Calculations on PbSb2O6-type MnSb2O6 with HSEsol yield a net spin moment of 0.56 μ_B/atom. In the lab, MnSb2O6 (P-31m) shows a saturation moment per atom of 0.5444 μB (powder, in a saturating field, 2.4 K, pulsed-field magnetisation up to 25 T).

With SevenNet-0 (machine-learned potential), we obtain for InGaAlSb3 (space group Cm) (remark: without LO-TO splitting) a highest-frequency Γ mode without LO–TO splitting of 282 cm^-1.